DFT results

| Crystal | Space group | System | Method | Result | observed |
|---|---|---|---|---|---|
| Mn3Co4Ge | #166 | - | r²SCAN | ΔHf -0.20 eV/atom | - |
| chalcopyrite BeSiN2 | - | - | r²SCAN | cell volume per atom 8.3 Å3/atom | BeSiN2 (Pna21): volume 8.36 Å³/atom (diffraction) |
| K2Mg3H8 | #12 | - | r²SCAN | cell volume per atom 14.5 Å3/atom | - |
| Sc2Zr2Co2In5 | #10 | - | PBEsol+DMFT at 600 K with a fixed double counting, paramagnetic | paramagnetic DMFT band gap 0.0 eV; DMFT quasiparticle mass enhancement m*/mb 1.11; coefficient of the T-linear electronic heat capacity per formula unit in DMFT 18.3 mJ/(mol K²); largest unscreened (instantaneous) local moment along one axis within DMFT 1.44 Bohr magnetons; largest persistent on-site moment along one axis in the paramagnetic DMFT solution 0.17 Bohr magnetons | - |
| Bi2MnScO6 | #15 | - | HSE06 | maximum local magnetic moment 3.32 Bohr magnetons; saturation magnetization 0.00 T; energy of the lowest non-ferromagnetic order relative to the ferromagnetic state -1 meV per magnetic atom | - |
| Sc3Al5O12 | #230 | - | HSE06 | computed direct gap Eg^dir 5.87 eV | - |
| NbGaGe | #43 | - | r²SCAN | elastic shear modulus 102 GPa; tensile modulus 248 GPa | - |
| Sc7Mn6Ge8 | #139 | - | r²SCAN | ΔHf -0.65 eV/atom | - |
| CaLaMgTaO6 | #7 | - | r²SCAN | cell volume per atom 12.3 Å3/atom | - |
| MnSeO3 | #62 | - | r²SCAN+U | maximum local magnetic moment 4.27 Bohr magnetons; saturation magnetization 0.00 T; energy of the lowest non-ferromagnetic order relative to the ferromagnetic state -14 meV per magnetic atom | ordered moment 4.64 μB (for Mn, 2.6 K, neutron powder diffraction) |
| Pd2P2O7 | #15 | - | HSE06 | computed E_gap 2.87 eV | - |
| Ba2CuS3 | #36 | - | r²SCAN | net spin moment 0.00 μB/atom | - |
| Sc6Sb5Te | #12 | - | r²SCAN | elastic shear modulus 43 GPa; tensile modulus 107 GPa | - |
| Chevrel-phase BaMo6Se8 | - | - | the RPA on formation and cohesion (on r²SCAN's orbitals) | RPA cohesive energy 4.75 eV/atom; RPA formation energy -0.828 eV/atom | - |
| half-Heusler LiAlSi | - | - | r²SCAN | K0 67 GPa | - |
| YZnGa | #194 | - | r²SCAN | density 6.17 g/cm3; decomposition energy (negative if stable) 24 meV/atom; DOS at the Fermi level 0.39 per eV per atom | - |
| Ba4In6O13 | Iba2 | - | PBEsol | net spin moment 0.00 μB/atom | - |
| CsLuCdTe3 | #63 | - | HSE06 | computed direct gap Eg^dir 2.31 eV; density 5.86 g/cm3; decomposition energy (negative if stable) -8 meV/atom | density 6.106 g/cm³ (orthorhombic, calculated from X-ray cell) |
| La3SiN(100) surface | #62 | - | r²SCAN | workfunction 2.43 eV | - |
| antifluorite Li2Te | Fm-3m | - | r²SCAN | net spin moment 0.00 μB/atom | - |
| KIO2F2 | #29 | - | r²SCAN | density 3.74 g/cm3; decomposition energy (negative if stable) -41 meV/atom; E_coh 3.14 eV/atom | - |
| ZrVF6 | #225 | - | r²SCAN | density 3.16 g/cm3; decomposition energy (negative if stable) 0 meV/atom; E_coh 5.61 eV/atom | - |
| Sr7Hf(BO3)6 | #148 | - | r²SCAN | elastic shear modulus 39 GPa; tensile modulus 90 GPa | - |
| Zr2NiAl3(11-23) surface | #166 | - | r²SCAN | surface energy γ 1.92 J/m^2 | - |
| FeSiB | #12 | - | PBEsol+DMFT at 600 K with a fixed double counting | DMFT magnetic-ion character of the band-edge states (lesser of the two edge values, 0 if there is no gap or a broad band defines it) 0.00 %; DMFT lasting moment m averaged over the Fe sites 0.50 Bohr magnetons | - |
| Nb4GaC2 | P63/mmc | - | r²SCAN | ΔHf -0.61 eV/atom | - |
| Zr6PtSb2 | P-62m | (11-21) surface | r²SCAN | surface energy γ 1.62 J/m^2 | - |
| rock-salt CaO | Fm-3m | - | r²SCAN+rVV10 | elastic shear modulus 84 GPa; tensile modulus 204 GPa | shear modulus 80.59 GPa (300 K), Young's modulus 181 GPa (polycrystal, 273 K) |
| CaNi4O8 | #166 | element: Ni | r²SCAN, initial state alone | mean initial-state Ni 2p3/2 core-level binding energy 854.28 eV; site-to-site spread (max − min) of Ni 2p3/2 binding energies in the initial-state approximation 2.61 eV | - |
| TiRh2Cu | #123 | - | a learned potential, Reuss's bound at 300 K, on a structure that the potential relaxed and DFT didn't | Reuss-averaged bulk modulus BR at room temperature (ML potential) 207.5 GPa | - |
| β-KSiH3 | - | - | r²SCAN+rVV10 | ΔHf -0.20 eV/atom | - |
| AgIn3As2S2 | #115 | - | r²SCAN | ΔHf -0.46 eV/atom | - |